Computed values

Task: estimate the GGA-PBE result for Ga_Ge in ZnGeO3 ilmenite (doped with 25% gallium).
Answer: M_tot per cell 0.997 μ_B and largest on-site spin moment 0.120 μ_B

Task: estimate the HSE06@PBE result for the (100) surface of GeSiO4 (Cmmm) (6.1 Å film).
Answer: CBM depth below vacuum 4.34 eV

Task: estimate the r2SCAN+rVV10 result for a sheet of orthorhombic GeS (3 layers thick).
Answer: ionization potential 5.12 eV
As measured, GeS (orthorhombic layered, Pnma) has an ionisation energy of 5.74 eV (XPS).

Q: What does GGA-PBE give for Ge_In in In1 P2 Tl1 (Cm, #8) (biaxial ε_∥ = -2% in (11-20) ({110} in cubic indices), 1/9 substitution)?
A: The unit-cell edge length a is 7.245 Å, the cell length b is 4.323 Å, the lattice constant c is 7.243 Å, the average bond length at the dopant site (4 nearest neighbors) is 2.428 Å and the change in cell volume per atom is -0.163 %.

Task: estimate the r²SCAN result for Li1 N3 Na2 O6 (Imm2, #44) (remark: doubtful: it includes the strain energy of another functional's geometry).
Answer: mixing enthalpy with respect to Imm2 NaNO2 and Imm2 LiNO2 9.732 meV per atom

Task: estimate the r²SCAN result for the (110) surface plane of Ag1 Al2 Pd1 (Fm-3m, #225) (thickness t = 4.4 Å).
Answer: electron work function 4.63 eV

Task: estimate the PBE+D3(BJ) result for a sheet of delta-GaSe (P6_3mc, #186) (2 layers thick).
Answer: m_e* 0.14 m_0

Task: estimate the AM05 result for the (100) surface plane of ordered CdSe0.5S0.5 (Pmn2_1, #31) (thickness t = 8.6 Å).
Answer: theoretical bandgap energy 1.74 eV

Task: estimate the vdW-DF-cx result for the (001) surface plane of ordered Zr0.5Ti0.5O2 (P2_1, #4) (thickness t = 10.1 Å).
Answer: theoretical bandgap energy 2.69 eV
In the lab, bulk Zr0.5Ti0.5O2 (alloy, Pbcn) shows a band gap of 3.65 eV (diffuse reflectance at room temperature).

Task: estimate the HSE03 result for a sheet of Br2 Ni1 (R-3m, #166) (2 layers thick).
Answer: CBM depth below vacuum 4.22 eV

Task: estimate the revTPSS result for the (100) surface of Ga2AlAsSb2 (Imm2) (8.6 Å film) (remark: doubtful: it includes the strain energy of another functional's geometry).
Answer: specific surface energy 0.54 J m⁻²

Q: What does revPBE give for As1 In3 Sb2 (Cmc2_1, #36)?
A: The theoretical bandgap energy is 0.00 eV.

Task: estimate the GGA-PBE result for B_Si (site 2 of 4) in Si (P-1, #2) (sublattice concentration 1/32).
Answer: ΔE_sub 1.12 eV

Q: What does GGA-PBEsol give for the (101) surface plane of CuAl2-type AgIn2 (thickness t = 8.9 Å)?
A: The electron work function is 4.08 eV.

Q: What does GGA-PBEsol give for Cu3Sn2Bi (P-3m1)?
A: The DOS within ~0.4 eV of E_F is 0.393 states/eV per atom.

Q: What does r2SCAN+D3(BJ) give for a sheet of Bi1 S1 Sb1 Te2 (R3m, #160) (2 layers thick)?
A: The m_e* is 0.10 m_0.

Task: estimate the LAK result for ordered Cs0.5Rb0.5Cl0.5I0.5 (R3m, #160).
Answer: theoretical bandgap energy 4.04 eV

Q: What does GGA-PBEsol give for a (10-10) film of N1 Zr1 (~11 Å thick, outermost N replaced by P)?
A: The DOS within ~0.2 eV of E_F is 0.478 states/eV per atom.

Q: What does GGA-PBEsol give for Si_C⁰ in C1 N8 Si5 (I-4, #82) (vs. pure elements, 56 atoms/cell) (remark: doubtful)?
A: The E_form is -5.24 eV.

Q: What does GGA-PBE give for V_Be⁰ (site 3 of 3) in Be3 Mg1 O4 (Cm, #8) (32-site supercell)?
A: The average outward displacement of the defect's nearest neighbors is 0.206 Å and the maximum change in position of a host atom is 0.322 Å.

Task: estimate the r²SCAN result for Heusler LiPd2Ge.
Answer: unit-cell edge length a 6.026 Å
Experimentally, LiPd2Ge (Fm-3m) has a = 6.008 Å (Heusler L21, 300 K, powder XRD).

Q: What does GGA-PBEsol give for the (001) surface plane of Al4 Cu1 (I4/m, #87) (thickness t = 3.9 Å)?
A: The specific surface energy is 1.11 J m⁻².

Task: estimate the AM05 result for the (100) surface plane of Cd3 Se1 Te2 (I-4m2, #119) (thickness t = 6.8 Å).
Answer: ionization potential 5.16 eV

Task: estimate the MS2 result for C6 Hf2 In3 Zr1 (P2/m, #10) (remark: doubtful: it includes the strain energy of another functional's geometry).
Answer: formation energy 0.38 eV/atom